Simulation summary

Formula; Space group; System; Functional; Result; expt.
Sc2O3 (scandia); #61; +3.6% (100) biaxial strain, out-of-plane dimension fixed; GW (G0W0 from r2SCAN); calculated band-gap energy 6.15 eV; unstrained Sc2O3 (cubic, Ia-3): band gap = 6.0 eV
Na3VTe4; R3m; at 1.5 GPa; PBEsol; relative volume variation -6.072 %; -
hexagonal epsilon-niobium nitride; -; pressure: 1.5 GPa; PBEsol; volume 10.5 Å3/atom; NbN (Fm-3m) at ambient pressure: volume = 10.50 Å³/atom (diffraction)
Al4GaPAs4; #160; under +2.25% shear between [1-100] and [11-20]; r2SCAN; calculated minimum direct band gap 1.780 eV; -